Computed values

molybdenum iron boride (P4/mbm), (110) plane strained biaxially by +1.6% by r²SCAN → a-axis lattice constant 5.792 Å, c lattice constant 3.193 Å, volumetric mass density 8.355 g/cc, average nearest-neighbor distance ⟨d$_{NN}$⟩ 2.134 Å, minimum first-shell distance around Mo 2.331 Å, largest Mo–ligand distance in the first coordination shell 2.364 Å [measured: unstrained Mo2FeB2 (P4/mbm): a = 5.782, c = 3.148 Å (powder), density = 8.441 g/cm³]
TiRuNi$_{3}$Al$_{3}$ (Amm2) by GGA-PBEsol → a-axis lattice constant 4.143 Å, length of lattice vector b 8.404 Å, c lattice constant 5.732 Å, volumetric mass density 6.755 g/cc, average nearest-neighbor distance ⟨d$_{NN}$⟩ 2.506 Å
Cu$_{2}$GeP$_{2}$ (I$\bar{4}$2d) by r²SCAN → a-axis lattice constant 6.435 Å, c lattice constant 7.894 Å, volumetric mass density 5.316 g/cc, average nearest-neighbor distance ⟨d$_{NN}$⟩ 2.289 Å
CrMoAs$_{2}$ (Pmc2$_{1}$), at 8 GPa by r²SCAN → a-axis lattice constant 3.247 Å, length of lattice vector b 6.177 Å, c lattice constant 5.769 Å, volumetric mass density 8.548 g/cc, average nearest-neighbor distance ⟨d$_{NN}$⟩ 2.426 Å, minimum first-shell distance around Cr 2.386 Å
pseudobrookite-type dialuminium titanium pentaoxide, (001) plane strained biaxially by +2.4% by r²SCAN → a-axis lattice constant 3.682 Å, length of lattice vector b 9.573 Å, c lattice constant 9.494 Å, volumetric mass density 3.609 g/cc, average nearest-neighbor distance ⟨d$_{NN}$⟩ 1.882 Å, minimum first-shell distance around O 1.849 Å [measured: Al2TiO5 (orthorhombic pseudobrookite type, Cmcm): a = 3.593, b = 9.431, c = 9.637 Å (powder, 300 K, Cmcm setting, time-of-flight neutron diffraction, on the paper's own axes); unstrained Al2TiO5 (Cmcm): density = 3.68 g/cm³ (theoretical full density)]
Ca$_{4}$H$_{6}$BrCl (C2/m), -3% [010] uniaxial strain by HSE → a-axis lattice constant 15.10 Å, length of lattice vector b 3.763 Å, c lattice constant 6.829 Å, volumetric mass density 2.690 g/cc, average nearest-neighbor distance ⟨d$_{NN}$⟩ 2.391 Å, minimum first-shell distance around Cl 3.010 Å
BaSr$_{2}$Mg$_{3}$O$_{6}$ (C2) by HSE → a-axis lattice constant 10.02 Å, length of lattice vector b 5.736 Å, c lattice constant 6.602 Å, volumetric mass density 4.216 g/cc, average nearest-neighbor distance ⟨d$_{NN}$⟩ 2.090 Å, cell angle beta (conventional cell) 90.86 °
UAs2 (Pnma) by GGA-PBEsol → a-axis lattice constant 7.011 Å, length of lattice vector b 3.821 Å, c lattice constant 9.247 Å, volumetric mass density 10.40 g/cc, average nearest-neighbor distance ⟨d$_{NN}$⟩ 2.764 Å
Co$_{4}$AgCu (Amm2) by r²SCAN → a-axis lattice constant 4.136 Å, length of lattice vector b 7.817 Å, c lattice constant 4.491 Å, volumetric mass density 9.314 g/cc, average nearest-neighbor distance ⟨d$_{NN}$⟩ 2.491 Å
Pb$_{4}$Ge$_{3}$Sn (Amm2), at 1 GPa by r²SCAN → a-axis lattice constant 4.467 Å, length of lattice vector b 9.023 Å, c lattice constant 12.96 Å, volumetric mass density 7.407 g/cc, average nearest-neighbor distance ⟨d$_{NN}$⟩ 2.686 Å
Ba2PdNiSb2 (P-6m2), +1.2% biaxial strain in the (0001) plane by GGA-PBEsol → a-axis lattice constant 4.520 Å, c lattice constant 9.675 Å, volumetric mass density 6.629 g/cc, average nearest-neighbor distance ⟨d$_{NN}$⟩ 2.922 Å, minimum first-shell distance around Pd 2.609 Å, largest Pd–ligand distance in the first coordination shell 2.609 Å
RbKAg$_{2}$Cl$_{6}$ (P$\bar{1}$), at 4 GPa by r²SCAN → a-axis lattice constant 3.836 Å, length of lattice vector b 7.900 Å, c lattice constant 8.374 Å, volumetric mass density 3.841 g/cc, average nearest-neighbor distance ⟨d$_{NN}$⟩ 2.500 Å, minimum first-shell distance around K 2.909 Å
Ta4Re (I4/m), at 5 GPa by r²SCAN → a-axis lattice constant 7.306 Å, c lattice constant 3.175 Å, volumetric mass density 17.83 g/cc, average nearest-neighbor distance ⟨d$_{NN}$⟩ 2.748 Å, minimum first-shell distance around Ta 2.748 Å, largest Ta–ligand distance in the first coordination shell 3.338 Å
MgV2O5 (Cmcm) by r²SCAN → a-axis lattice constant 3.668 Å, length of lattice vector b 10.01 Å, c lattice constant 10.99 Å, volumetric mass density 3.393 g/cc, average nearest-neighbor distance ⟨d$_{NN}$⟩ 1.804 Å, minimum first-shell distance around V 1.633 Å [measured: a = 3.692 Å (X-ray diffraction, on the paper's own axes)]
WMo$_{2}$S$_{2}$Te$_{4}$ (P3m1), -1% [11$\bar{2}$0] uniaxial strain by r²SCAN+D3(BJ) → a-axis lattice constant 3.390 Å, c lattice constant 21.07 Å, volumetric mass density 7.574 g/cc, average nearest-neighbor distance ⟨d$_{NN}$⟩ 2.612 Å, minimum first-shell distance around W 2.455 Å, largest W–ligand distance in the first coordination shell 2.467 Å
TaMnNiRh (I$\bar{4}$m2) by GGA-PBEsol → a-axis lattice constant 3.734 Å, c lattice constant 7.551 Å, volumetric mass density 12.54 g/cc, average nearest-neighbor distance ⟨d$_{NN}$⟩ 2.640 Å, minimum first-shell distance around Rh 2.640 Å, largest Rh–ligand distance in the first coordination shell 2.655 Å